Relaxed structures from a DFT study of Ce on Al's site in LaAlO3 (R-3c)

They can include metastable forms and reference structures, such as a clean host or a free molecule. Learned potentials proposed many of the starting structures, and made any amorphous part.

A periodic cell (Al39CeLa40O120, charge +1), relaxed in r2SCAN:
200
Lattice="-2.6844 -4.6495 13.1107 8.0532 7.7492 8.7405 -13.4219 1.5498 4.3702" pbc="T T T"
Ce 0 0 0
La -5.387 0.001 3.292
O -1.267 2.157 3.265
O -2.917 -0.038 3.369
La -0.001 -0.004 3.4
O 1.428 2.536 3.36
Al -2.697 1.55 4.379
Al -8.03 1.559 4.37
O -9.476 0.917 5.442
O -2.516 3.113 5.444
La -2.691 -1.552 5.473
O -6.796 0.64 5.482
O -1.419 0.644 5.475
O 1.256 0.903 5.466
O -4.122 0.967 5.487
O -7.899 3.105 5.481
La -5.368 3.108 5.468
La -0.007 3.104 5.472
O 2.864 3.08 5.497
Al 2.663 4.63 6.549
Al -5.362 0.012 6.556
Al -0.002 -0.001 6.581
Al -2.684 4.649 6.555
O -3.916 -0.614 7.608
O -10.911 1.565 7.64
La -2.685 1.556 7.639
O -3.957 3.726 7.619
O 1.4 3.743 7.638
O -9.321 3.752 7.641
La 5.236 6.148 7.617
O -6.606 -0.924 7.66
O -1.255 -0.913 7.661
O -9.267 -0.602 7.662
O -5.544 1.55 7.666
O -0.154 1.547 7.656
La -8.038 1.559 7.658
O -6.638 4.02 7.667
O -1.278 3.999 7.655
O 4.081 4.004 7.666
Al -8.053 -1.55 8.741
Al -2.691 -1.537 8.731
Al -5.361 3.101 8.737
Al -0.002 3.099 8.739
Al -10.739 3.108 8.751
O -4.174 -2.136 9.746
O -1.447 -2.463 9.846
O -13.274 0.006 9.835
La -10.735 -0.001 9.845
La -5.38 0.022 9.818
O -2.531 0.007 9.842
La 0.005 0.025 9.828
O -9.468 2.176 9.818
O -4.091 2.192 9.815
O 1.276 2.202 9.824
O -1.408 2.456 9.836
La -8.062 4.631 9.829
O -5.158 4.634 9.813
La -2.668 4.636 9.818
O 0.149 4.646 9.827
La 2.664 4.624 9.841
O 1.227 7.111 9.801
O -7.877 -0.006 9.851
O -6.783 2.469 9.852
O -1.429 6.836 9.851
O 3.855 6.797 9.873
O 6.401 7.178 9.947
Al -5.427 -3.049 10.874
Al -8.062 1.551 10.935
Al -2.682 1.579 10.914
Al 2.685 1.55 10.926
Al -5.382 6.127 10.875
Al 0.021 6.187 10.912
Al 5.3 6.172 10.975
O -4.011 -3.506 11.907
O -5.698 7.571 11.92
O -10.901 -1.566 12.036
La -13.415 -1.547 12.007
La -8.082 -1.539 12.007
O -5.61 -1.485 11.972
O -0.174 -1.549 12.038
La -2.667 -1.404 11.984
O -9.327 0.62 12.01
O 1.409 0.634 11.992
O -3.963 0.672 12.011
O -11.996 0.909 12.009
O -1.276 0.913 12.021
O -6.652 0.953 12.05
La -10.745 3.1 12.019
O -8.267 3.079 12.035
La -5.363 3.076 12.01
O -2.837 3.113 12.002
La 0.006 3.098 12.025
O 2.517 3.083 12.034
O -6.652 5.182 11.967
O 4.112 5.23 12.029
O -1.254 5.299 12.015
O 1.433 5.548 12.001
O -3.943 5.566 12.041
La -2.568 7.66 11.986
O -0.123 7.745 12.016
Al -10.741 0.009 13.11
Al -5.39 0.014 13.107
Al 0.01 0.021 13.115
Al -8.063 4.629 13.107
Al -2.663 4.636 13.114
Al 2.688 4.641 13.112
La -10.718 -3.099 14.188
O -7.929 -3.094 14.205
La -5.483 -3.01 14.232
O -9.486 -0.898 14.22
O -4.109 -0.917 14.18
O -12.165 -0.58 14.193
O -6.799 -0.65 14.207
O -5.216 1.537 14.219
O -10.57 1.566 14.189
La -8.059 1.552 14.197
La -2.688 1.572 14.212
O 0.214 1.57 14.186
La 2.691 1.551 14.203
O -6.776 3.737 14.201
O -1.401 3.697 14.173
O 3.943 3.74 14.214
O -9.462 4.016 14.23
O -4.09 3.978 14.21
O 1.274 4.031 14.212
La -5.386 6.056 14.236
O -2.443 6.135 14.25
O -7.879 6.199 14.183
La 0.029 6.19 14.215
O 2.849 6.215 14.186
O -2.354 -2.922 14.302
O -1.4 -0.533 14.256
O -4.042 8.155 14.314
Al -13.352 -1.522 15.246
Al -8.074 -1.537 15.31
Al -2.671 -1.478 15.346
Al -5.37 3.07 15.308
Al 0.009 3.099 15.288
Al -2.626 7.699 15.347
O -14.452 -2.529 16.274
O -11.907 -2.148 16.348
O -9.28 -2.461 16.42
O -6.623 -2.187 16.37
La -10.716 0.025 16.38
O -8.201 0.004 16.395
La -5.388 0.012 16.401
O -2.895 0.015 16.408
La 0.01 0.017 16.393
O -6.645 2.193 16.386
O -1.269 2.179 16.37
O -9.329 2.448 16.398
O -3.961 2.457 16.406
O 1.415 2.474 16.404
La -8.059 4.625 16.395
O -5.522 4.643 16.38
La -2.674 4.628 16.403
O 5.222 4.643 16.387
O -0.176 4.656 16.371
La 2.681 4.651 16.378
O -6.605 7.113 16.376
O -3.879 6.786 16.476
Al -2.692 1.548 17.484
Al 2.686 1.541 17.47
Al -8.05 1.551 17.483
Al -5.362 6.187 17.491
La -13.287 -1.498 18.603
O -12.133 0.646 18.556
O -1.415 0.629 18.555
O -6.775 0.65 18.566
O -9.453 0.907 18.584
O -4.096 0.923 18.602
O 1.268 0.898 18.581
O -7.899 3.103 18.566
La -5.366 3.092 18.582
O -2.51 3.099 18.556
La -0.017 3.091 18.563
O 2.858 3.084 18.582
O -4.137 5.264 18.614
O 1.214 5.252 18.56
O -6.798 5.563 18.561
O -1.447 5.574 18.562
Al -8.051 4.65 19.641
Al -10.716 0.019 19.673
Al -2.691 4.638 19.665
La -8.047 1.545 20.749
O -0.153 1.545 20.74
O -10.917 1.569 20.724
O -3.93 3.682 20.735
O -6.633 4.006 20.747
O -1.256 4.009 20.739
O -5.537 1.536 20.776
La -2.685 1.539 20.754
O -9.308 3.747 20.756
O 1.424 3.733 20.779
Al -5.355 3.099 21.842
Al -0.022 3.091 21.852
La -8.05 4.653 22.821
O -9.481 2.113 22.862
O -5.136 4.687 22.852
O -6.786 2.492 22.956

A periodic cell (Al39CeLa40O120, atomic moments summing to 0.9 μB), relaxed in r2SCAN:
200
Lattice="-2.6844 -4.6495 13.1107 8.0532 7.7492 8.7405 -13.4219 1.5498 4.3702" pbc="T T T"
Ce 0 0 0
La -5.387 0.003 3.293
O -1.269 2.154 3.268
O -2.938 -0.05 3.403
La -0.002 -0.004 3.362
O 1.428 2.559 3.387
Al -8.027 1.56 4.368
Al -2.699 1.551 4.381
O -9.472 0.918 5.439
O -2.513 3.12 5.44
La -2.681 -1.551 5.473
O -6.798 0.64 5.487
O -1.423 0.649 5.482
O 1.257 0.903 5.468
O -4.13 0.987 5.495
O -7.892 3.104 5.482
La -5.37 3.113 5.468
La -0.005 3.098 5.47
O 2.871 3.075 5.511
Al -5.361 0.015 6.557
Al -0.002 -0.002 6.574
Al -2.685 4.649 6.555
Al 2.668 4.631 6.551
O -3.905 -0.603 7.594
O -10.907 1.569 7.644
La -2.683 1.561 7.637
O -3.958 3.722 7.615
O 1.4 3.744 7.639
O -9.322 3.754 7.643
La 5.256 6.155 7.633
O -6.598 -0.93 7.662
O -1.251 -0.91 7.664
O -9.253 -0.593 7.662
O -5.551 1.55 7.672
O -0.151 1.546 7.658
La -8.042 1.566 7.656
O -6.64 4.024 7.668
O -1.28 3.996 7.656
O 4.079 4.007 7.672
Al -8.053 -1.55 8.741
Al -2.694 -1.534 8.728
Al -5.362 3.102 8.737
Al -0.003 3.098 8.739
Al -10.741 3.111 8.753
O -4.198 -2.12 9.711
O -1.452 -2.456 9.845
O -13.278 0.005 9.835
La -10.742 0 9.846
La -5.379 0.027 9.819
O -2.534 0.009 9.839
La -0.002 0.024 9.831
O -9.469 2.172 9.818
O -4.091 2.193 9.816
O 1.274 2.202 9.826
O -1.408 2.455 9.835
La -8.067 4.63 9.831
O -5.146 4.632 9.808
La -2.663 4.639 9.826
O 0.147 4.646 9.825
La 2.662 4.623 9.84
O 1.213 7.113 9.794
O -7.872 -0.007 9.854
O -6.785 2.477 9.857
O -1.436 6.833 9.855
O 3.824 6.787 9.889
O 6.345 7.195 9.977
Al -5.434 -3.041 10.866
Al 2.685 1.55 10.925
Al -8.065 1.551 10.935
Al -2.682 1.574 10.915
Al -5.386 6.118 10.868
Al 0.015 6.189 10.913
Al 5.291 6.17 10.982
O -4.024 -3.455 11.871
O -5.734 7.525 11.901
O -10.908 -1.572 12.044
La -8.086 -1.544 12.008
O -5.632 -1.465 11.959
O -0.171 -1.544 12.04
La -2.669 -1.427 12.001
O -9.327 0.612 12.01
O 1.413 0.631 11.988
O -3.964 0.672 12.012
O -11.994 0.909 12.005
O -1.27 0.918 12.019
La -10.751 3.099 12.02
O -8.287 3.071 12.042
La -5.361 3.076 12.013
O -2.836 3.109 12.002
La 0.005 3.097 12.024
O 2.514 3.081 12.037
O -6.66 5.147 11.951
O 4.115 5.217 12.03
O -1.247 5.29 12.018
O 1.437 5.548 11.995
O -3.939 5.556 12.042
La -2.586 7.67 12.003
O -0.121 7.743 12.018
O -6.657 0.966 12.054
Al -10.742 0.008 13.11
Al -5.395 0.018 13.105
Al 0.013 0.025 13.116
Al -8.066 4.625 13.106
Al -2.658 4.631 13.117
Al 2.689 4.641 13.111
O -7.932 -3.094 14.203
La -5.468 -3.021 14.219
O -9.49 -0.899 14.226
O -4.115 -0.907 14.18
O -12.168 -0.567 14.192
O -6.806 -0.641 14.204
O -5.218 1.54 14.22
O -10.567 1.569 14.184
La -8.059 1.553 14.198
La -2.692 1.573 14.209
O 0.234 1.578 14.18
La 2.698 1.55 14.201
O -6.783 3.732 14.202
O -1.397 3.684 14.168
O 3.941 3.741 14.216
O -9.466 4.018 14.233
O -4.09 3.977 14.21
O 1.274 4.038 14.212
La -5.384 6.076 14.22
O -7.882 6.194 14.181
La 0.032 6.194 14.213
O 2.854 6.222 14.178
O -2.318 -2.875 14.321
O -1.393 -0.497 14.271
O -2.421 6.115 14.262
O -4.029 8.104 14.349
Al -13.344 -1.521 15.239
Al -8.068 -1.54 15.308
Al -5.371 3.075 15.306
Al 0.011 3.099 15.287
Al -2.667 -1.468 15.353
Al -2.619 7.69 15.355
O -14.398 -2.545 16.244
O -11.877 -2.138 16.333
O -9.266 -2.464 16.428
O -6.617 -2.184 16.366
La -10.715 0.026 16.381
O -8.2 0.003 16.396
La -5.39 0.01 16.396
O -2.907 0.018 16.414
La 0.015 0.019 16.39
O -6.645 2.194 16.386
O -1.268 2.173 16.365
O -9.327 2.447 16.395
O -3.962 2.456 16.406
O 1.416 2.478 16.404
La -8.051 4.626 16.39
O -5.52 4.64 16.383
La -2.674 4.622 16.402
La 2.691 4.65 16.375
O 5.226 4.645 16.386
O -0.181 4.657 16.368
O -6.601 7.106 16.376
O -3.855 6.769 16.51
Al -2.691 1.548 17.485
Al 2.688 1.539 17.468
Al -8.05 1.551 17.483
Al -5.359 6.184 17.493
O -12.132 0.642 18.549
La -13.309 -1.505 18.588
O -1.413 0.625 18.553
O -6.773 0.653 18.566
O -9.453 0.905 18.582
O -4.095 0.928 18.607
O 1.268 0.896 18.578
O -7.902 3.104 18.564
La -5.37 3.088 18.584
O -2.502 3.099 18.55
La -0.011 3.084 18.566
O 2.853 3.081 18.576
O 1.2 5.243 18.559
O -4.148 5.253 18.628
O -6.802 5.559 18.557
O -1.456 5.579 18.559
Al -8.05 4.651 19.647
Al -10.722 0.019 19.67
Al -2.692 4.634 19.666
O -0.161 1.546 20.739
O -10.924 1.574 20.71
O -3.924 3.662 20.727
O -6.63 4 20.74
O -1.255 4.009 20.734
La -5.371 6.2 20.749
O -5.54 1.529 20.781
La -2.684 1.534 20.753
La -8.048 1.551 20.752
O -9.309 3.747 20.753
O 1.419 3.731 20.783
Al -5.354 3.099 21.841
Al -0.027 3.089 21.853
O -9.482 2.091 22.834
O -5.115 4.7 22.818
La -2.665 4.645 22.93
La -8.051 4.654 22.86
O -6.784 2.495 22.954

A periodic cell (Al15CeLa16O48, charge +1), relaxed in HSE06:
80
Lattice="-5.3688 3.0997 8.7405 -5.3688 -3.0997 -8.7405 0 -6.1993 8.7405" pbc="T T T"
La -5.371 -3.096 -5.366
Al -2.685 -1.55 -4.369
O -5.232 -4.636 -3.282
O -6.766 -2.434 -3.276
O -4.092 -2.208 -3.263
Al -5.369 -3.099 -2.191
La -5.349 -6.059 -1.117
O -6.656 -3.978 -1.116
O -3.977 -3.779 -1.103
La -7.943 -1.643 -1.112
O -5.486 -1.562 -1.095
La -2.82 -1.6 -1.114
Al -2.685 -4.65 0.001
Al -5.37 0 0.001
Ce -0.001 -0.001 0.001
O -6.767 -5.61 1.03
O -2.478 -3.043 1.017
O -6.841 -0.622 1.042
O -7.81 -3.165 1.146
La -5.368 -3.098 1.133
O -4.986 -7.584 1.184
O -4.077 -5.168 1.169
O -9.446 -1.173 1.196
O -4.202 -0.938 1.155
O -1.655 -0.507 1.222
Al -5.353 -6.143 2.224
Al -8.013 -1.592 2.226
Al -2.739 -1.563 2.226
O -6.644 -7.185 3.208
O -1.207 -2.165 3.22
O -8.271 0.029 3.23
La -8.057 -4.652 3.291
La -2.68 -4.654 3.294
O -5.619 -4.643 3.294
O -3.923 -2.552 3.273
O -6.581 -2.127 3.287
La -5.369 0.004 3.291
O -3.954 -6.752 3.386
O -9.242 -2.517 3.374
O -2.931 -0.056 3.4
Al -5.37 -3.1 4.371
Al -0.001 -3.1 4.371
Al -2.685 1.55 4.371
O -7.808 -6.143 5.343
O -1.497 -3.683 5.368
O -5.121 -1.557 5.448
La -8.059 -1.547 5.448
O -6.785 0.552 5.357
La -5.37 -6.204 5.451
O -2.468 -6.229 5.512
O -4.158 -4.073 5.455
O -9.533 -4.035 5.522
O -6.816 -3.648 5.47
La -2.682 -1.548 5.452
O -4.095 0.985 5.534
Al -8 -4.637 6.516
Al -2.726 -4.607 6.517
Al -5.386 -0.057 6.518
O -9.085 -5.693 7.52
O -1.293 -5.027 7.546
O -6.537 -5.262 7.587
La -5.372 -3.1 7.61
O -2.929 -3.035 7.596
O -6.663 -1.032 7.573
O -5.753 1.384 7.558
O -3.898 -5.577 7.7
O -8.261 -3.157 7.725
O -3.972 -0.59 7.713
Al -2.685 -1.55 8.741
O -5.254 -4.638 9.837
O -6.762 -2.421 9.845
La -7.919 -4.601 9.857
La -2.797 -4.557 9.854
O -4.083 -2.222 9.858
La -5.39 -0.141 9.859
Al -5.371 -3.1 10.934
O -6.647 -3.992 12.006
O -3.974 -3.766 12.018
O -5.507 -1.564 12.025
La -5.368 -3.104 14.109

A periodic cell (Al15CeLa16O48, net moment 1 μB), relaxed in HSE06:
80
Lattice="-5.3688 3.0997 8.7405 -5.3688 -3.0997 -8.7405 0 -6.1993 8.7405" pbc="T T T"
La -5.373 -3.102 -5.409
Al -2.687 -1.554 -4.371
O -5.239 -4.637 -3.287
O -6.769 -2.434 -3.274
O -4.094 -2.211 -3.266
Al -5.37 -3.103 -2.195
La -5.352 -6.083 -1.105
O -6.653 -3.988 -1.117
O -3.972 -3.778 -1.109
La -7.961 -1.636 -1.098
O -5.493 -1.566 -1.096
La -2.802 -1.595 -1.101
Al -2.687 -4.654 -0.001
Al -5.371 -0.004 0
Ce -0.002 -0.004 0
O -6.775 -5.617 1.028
O -2.475 -3.045 1.009
O -6.852 -0.617 1.033
La -5.369 -3.1 1.126
O -4.943 -7.534 1.208
O -4.076 -5.136 1.181
O -7.79 -3.186 1.155
O -9.438 -1.241 1.239
O -4.239 -0.954 1.172
O -1.729 -0.492 1.249
Al -5.35 -6.138 2.229
Al -8.011 -1.605 2.232
Al -2.751 -1.567 2.231
O -6.646 -7.203 3.201
O -1.192 -2.165 3.206
O -8.28 0.031 3.227
La -8.066 -4.667 3.285
La -2.667 -4.658 3.29
O -5.634 -4.647 3.295
O -3.914 -2.572 3.275
O -6.57 -2.118 3.281
La -5.376 0.012 3.288
O -3.952 -6.73 3.411
O -9.215 -2.541 3.411
O -2.956 -0.075 3.434
Al -5.371 -3.104 4.37
Al -0.003 -3.103 4.369
Al -2.687 1.546 4.37
O -7.787 -6.133 5.306
O -1.527 -3.667 5.328
O -6.791 0.522 5.329
O -5.108 -1.561 5.444
La -8.075 -1.55 5.45
La -5.366 -6.219 5.451
O -2.462 -6.238 5.513
O -4.173 -4.089 5.458
O -9.551 -4.042 5.533
O -6.828 -3.636 5.465
La -2.676 -1.541 5.455
O -4.097 0.995 5.538
Al -7.992 -4.641 6.508
Al -2.732 -4.603 6.507
Al -5.393 -0.071 6.51
O -9.015 -5.716 7.49
O -1.303 -4.968 7.499
O -5.8 1.326 7.532
O -6.504 -5.253 7.567
La -5.373 -3.106 7.613
O -2.952 -3.022 7.585
O -6.667 -1.071 7.559
O -3.891 -5.59 7.707
O -8.268 -3.163 7.73
O -3.968 -0.59 7.711
Al -2.687 -1.554 8.74
La -7.941 -4.612 9.841
O -5.251 -4.641 9.835
La -2.783 -4.57 9.838
O -6.77 -2.429 9.848
La -5.391 -0.123 9.844
O -4.09 -2.218 9.856
Al -5.373 -3.104 10.934
O -6.648 -3.997 12.005
O -3.973 -3.773 12.012
O -5.504 -1.57 12.027
La -5.368 -3.106 14.147

A periodic cell (Al15CeLa16O48, charge -1, net moment 2 μB), relaxed in HSE06 with forces of up to 0.11 eV/Å left:
80
Lattice="-5.3688 3.0997 8.7405 -5.3688 -3.0997 -8.7405 0 -6.1993 8.7405" pbc="T T T"
La -5.376 -3.082 -5.374
Al -2.685 -1.55 -4.37
O -4.165 -2.248 -3.373
O -5.361 -4.649 -3.268
O -6.83 -2.417 -3.174
Al -5.368 -3.1 -2.184
O -3.905 -3.794 -1.202
La -5.362 -6.108 -1.113
La -7.985 -1.602 -1.124
O -5.371 -1.554 -1.097
La -2.749 -1.601 -1.142
O -6.573 -3.941 -0.99
Al -2.686 -4.649 0.001
Al -5.37 0 0.001
Ce 0 -0.001 0.002
O -6.934 -0.654 0.923
O -1.86 -0.687 0.945
O -4.159 -5.305 0.988
O -8.028 -3.122 1.105
La -5.386 -3.102 1.097
O -2.698 -3.128 1.112
O -6.866 -5.468 1.218
O -5.375 -7.566 1.266
O -4.343 -0.919 1.292
O -9.563 -1.087 1.5
Al -5.372 -6.11 2.248
Al -8.023 -1.591 2.243
Al -2.755 -1.568 2.21
O -6.521 -2.213 3.145
O -1.133 -2.188 3.102
O -3.874 -6.842 3.216
La -8.048 -4.663 3.286
O -5.371 -4.608 3.284
La -2.688 -4.638 3.264
O -8.054 0.011 3.283
La -5.385 -0.002 3.28
O -2.689 0.013 3.28
O -6.587 -7.004 3.447
O -3.852 -2.425 3.441
O -9.148 -2.509 3.536
Al -5.37 -3.099 4.371
Al -0.001 -3.1 4.371
Al -2.685 1.549 4.371
O -1.59 -3.691 5.206
O -6.886 -3.775 5.301
O -4.152 0.804 5.296
O -8.05 -6.213 5.461
La -5.355 -6.199 5.463
O -2.685 -6.211 5.46
La -8.051 -1.563 5.478
O -5.367 -1.592 5.459
La -2.69 -1.536 5.456
O -6.866 0.642 5.525
O -9.606 -4.012 5.64
O -4.218 -3.987 5.597
Al -7.984 -4.632 6.532
Al -2.716 -4.609 6.5
Al -5.368 -0.089 6.494
O -1.177 -5.114 7.244
O -6.397 -5.281 7.45
O -3.874 -0.731 7.525
O -5.366 1.368 7.474
O -8.041 -3.073 7.631
La -5.353 -3.098 7.645
O -2.711 -3.077 7.638
O -8.88 -5.512 7.797
O -3.806 -5.546 7.818
O -6.58 -0.895 7.754
Al -2.685 -1.55 8.742
O -4.167 -2.259 9.732
O -5.369 -4.646 9.839
La -7.991 -4.599 9.885
La -2.755 -4.598 9.866
O -6.834 -2.406 9.944
La -5.377 -0.093 9.856
Al -5.371 -3.1 10.927
O -3.909 -3.784 11.916
O -5.377 -1.551 12.01
O -6.574 -3.952 12.115
La -5.363 -3.118 14.117

A periodic cell (Al15CeLa16O48, charge -3), relaxed in HSE06 with forces of up to 0.13 eV/Å left:
80
Lattice="-5.3688 3.0997 8.7405 -5.3688 -3.0997 -8.7405 0 -6.1993 8.7405" pbc="T T T"
La -5.372 -3.09 -5.579
O -5.235 -4.638 -3.314
O -6.754 -2.429 -3.317
O -4.082 -2.221 -3.294
Al -5.367 -3.101 -2.226
La -5.356 -6.151 -1.157
O -6.668 -3.972 -1.154
La -8.008 -1.596 -1.152
La -2.74 -1.551 -1.161
O -3.983 -3.774 -1.118
O -5.483 -1.556 -1.129
O -6.777 -5.572 1.008
O -2.503 -3.076 1.006
O -6.805 -0.624 1.022
O -7.836 -3.146 1.122
La -5.366 -3.104 1.075
O -4.172 -0.922 1.128
O -5.083 -7.663 1.183
O -4.071 -5.207 1.153
O -9.471 -1.059 1.195
O -1.539 -0.554 1.208
Al -5.368 -6.162 2.172
Al -8.021 -1.567 2.173
Al -2.711 -1.565 2.17
O -6.669 -7.121 3.233
O -3.923 -2.545 3.23
O -6.583 -2.121 3.249
O -3.963 -6.788 3.333
La -8.093 -4.679 3.308
La -2.64 -4.671 3.308
O -5.616 -4.644 3.254
O -9.265 -2.495 3.32
O -1.244 -2.212 3.25
O -8.212 0.021 3.253
O -2.889 -0.046 3.338
La -5.366 0.055 3.304
Al -5.368 -3.098 4.332
Al -2.682 -7.735 4.372
Al -10.723 -3.111 4.374
Al -2.698 1.541 4.373
O -7.872 -6.182 5.421
La -5.342 -6.218 5.439
O -4.143 -4.053 5.403
O -6.803 -3.666 5.418
O -1.434 -3.725 5.441
La -8.086 -1.57 5.433
O -5.139 -1.559 5.401
La -2.681 -1.52 5.439
O -6.78 0.615 5.422
O -2.607 -6.176 5.473
O -9.413 -3.95 5.479
O -4.068 0.828 5.489
Al -7.95 -4.62 6.547
Al -2.76 -4.577 6.546
Al -5.396 -0.102 6.547
O -6.718 -1.182 7.446
O -6.37 -5.22 7.463
O -3.031 -2.912 7.476
La -5.367 -3.097 7.638
O -3.921 -5.566 7.685
O -8.247 -3.136 7.71
O -3.977 -0.609 7.71
O -8.693 -5.556 7.873
O -1.591 -4.783 7.881
O -5.838 1 7.882
Al -5.357 -6.188 8.715
Al -8.054 -1.563 8.715
Al -2.698 -1.541 8.715
O -5.264 -4.642 9.84
O -6.759 -2.41 9.843
La -8.019 -4.618 9.868
La -2.734 -4.623 9.868
O -4.067 -2.23 9.865
La -5.358 -0.057 9.876
Al -5.371 -3.101 10.942
O -6.675 -3.978 11.993
O -3.975 -3.8 12.009
O -5.484 -1.547 12.011
La -5.361 -3.1 14.299
Ce -5.365 -3.108 16.991

A periodic cell (Al15CeLa16O48, charge -2, net moment 1 μB), relaxed in HSE06:
80
Lattice="-5.3688 3.0997 8.7405 -5.3688 -3.0997 -8.7405 0 -6.1993 8.7405" pbc="T T T"
La -5.366 -3.083 -5.538
O -5.226 -4.613 -3.347
O -6.743 -2.402 -3.297
O -4.062 -2.199 -3.254
Al -5.355 -3.114 -2.221
O -6.673 -3.997 -1.176
La -2.74 -1.577 -1.152
La -5.367 -6.158 -1.141
O -3.987 -3.827 -1.128
La -7.929 -1.674 -1.085
O -5.48 -1.603 -1.073
O -6.764 -5.559 1.011
O -2.495 -3.048 0.978
O -5.02 -7.601 1.134
O -7.806 -3.131 1.092
La -5.336 -3.109 1.083
O -4.155 -0.893 1.137
O -6.786 -0.614 1.055
O -4.053 -5.171 1.191
O -9.425 -1.052 1.2
O -1.554 -0.496 1.319
Al -5.362 -6.166 2.179
Al -8.017 -1.58 2.191
Al -2.725 -1.554 2.2
O -6.684 -7.185 3.167
O -3.948 -2.567 3.196
La -8.072 -4.674 3.283
O -5.623 -4.668 3.289
La -2.672 -4.669 3.278
O -9.281 -2.524 3.293
O -6.596 -2.151 3.257
O -1.267 -2.215 3.262
O -8.217 -0.003 3.283
La -5.39 0.047 3.287
O -3.991 -6.809 3.352
O -2.974 -0.063 3.442
Al -5.365 -3.086 4.34
Al -8.066 -7.739 4.393
Al -2.682 -7.733 4.36
Al -10.731 -3.092 4.366
O -7.772 -6.106 5.295
La -5.332 -6.21 5.446
O -2.548 -6.141 5.424
O -4.133 -4.021 5.397
La -8.084 -1.555 5.425
O -5.099 -1.495 5.359
O -6.755 0.65 5.409
O -9.414 -3.95 5.466
O -1.421 -3.707 5.458
O -6.772 -3.616 5.474
La -2.665 -1.539 5.453
O -4.07 1.018 5.638
Al -7.942 -4.637 6.511
Al -2.775 -4.576 6.534
Al -5.384 -0.085 6.541
O -6.737 -1.194 7.416
O -6.433 -5.249 7.52
O -3.043 -2.945 7.513
O -8.798 -5.733 7.621
O -3.962 -5.599 7.614
La -5.383 -3.102 7.631
O -3.972 -0.636 7.709
O -1.614 -4.829 7.849
O -8.266 -3.218 7.765
O -5.811 0.996 7.885
Al -5.344 -6.192 8.718
Al -8.051 -1.575 8.711
Al -2.697 -1.557 8.718
La -8.002 -4.656 9.801
O -5.243 -4.625 9.817
O -6.745 -2.399 9.819
La -2.749 -4.601 9.86
O -4.057 -2.21 9.902
La -5.359 -0.061 9.879
Al -5.385 -3.1 10.927
O -6.702 -3.988 11.949
O -5.535 -1.57 12.044
O -4.017 -3.793 12.05
La -5.382 -3.022 14.17
Ce -5.403 -3.116 17.126

A periodic cell (Al15CeLa16O48, charge -1), relaxed in HSE06 with forces of up to 0.16 eV/Å left:
80
Lattice="-5.3688 3.0997 8.7405 -5.3688 -3.0997 -8.7405 0 -6.1993 8.7405" pbc="T T T"
La -5.355 -3.086 -5.472
Al -5.366 -6.188 -4.368
O -5.208 -4.597 -3.353
O -6.723 -2.384 -3.31
O -4.047 -2.172 -3.212
Al -5.357 -3.112 -2.216
O -6.707 -4.014 -1.213
La -5.396 -6.14 -1.124
O -4.006 -3.824 -1.104
La -7.932 -1.701 -1.097
La -2.773 -1.563 -1.146
O -5.501 -1.625 -1.042
O -6.736 -5.532 1.016
O -2.469 -3.017 0.962
O -5.001 -7.541 1.065
O -7.817 -3.11 1.061
La -5.338 -3.096 1.093
O -4.064 -0.836 1.061
O -6.733 -0.615 1.126
O -4.029 -5.139 1.228
O -9.373 -0.997 1.16
O -1.456 -0.5 1.394
Al -5.352 -6.157 2.186
Al -8.018 -1.572 2.2
Al -2.709 -1.541 2.204
O -6.69 -7.205 3.119
O -3.999 -2.533 3.143
O -9.33 -2.514 3.247
O -4.003 -6.84 3.346
La -8.063 -4.654 3.267
O -5.614 -4.683 3.322
La -2.677 -4.647 3.264
O -1.317 -2.251 3.306
O -6.649 -2.196 3.285
O -8.22 -0.015 3.317
La -5.39 0.043 3.307
O -2.976 -0.066 3.446
Al -5.373 -3.077 4.34
Al -8.064 -7.732 4.383
O -7.738 -6.081 5.239
O -5.118 -1.475 5.345
La -5.353 -6.2 5.425
O -2.508 -6.132 5.382
O -4.081 -3.948 5.369
La -8.072 -1.553 5.426
La -2.681 -1.545 5.45
O -6.745 0.677 5.422
O -9.401 -3.935 5.451
O -1.38 -3.705 5.529
O -6.732 -3.624 5.536
O -4.045 1.015 5.65
Al -7.954 -4.636 6.507
Al -2.798 -4.598 6.497
Al -5.392 -0.066 6.545
O -8.921 -5.82 7.429
O -6.742 -1.166 7.431
O -4.09 -5.597 7.485
O -6.557 -5.268 7.619
La -5.376 -3.108 7.64
O -2.965 -3.061 7.625
O -1.692 -5.203 7.733
O -4.003 -0.704 7.696
O -8.3 -3.23 7.782
O -5.79 1.079 7.868
Al -5.361 -6.19 8.714
Al -8.055 -1.567 8.718
Al -2.696 -1.568 8.731
La -7.959 -4.643 9.821
O -5.209 -4.604 9.794
O -6.726 -2.391 9.809
La -2.745 -4.617 9.859
O -4.041 -2.195 9.931
La -5.363 -0.062 9.886
Al -5.372 -3.095 10.94
O -6.703 -4.008 11.918
O -4.029 -3.79 12.07
O -5.552 -1.579 12.068
Al -8.042 -4.628 13.106
La -5.359 -2.98 14.216
Ce -5.361 -3.064 17.201
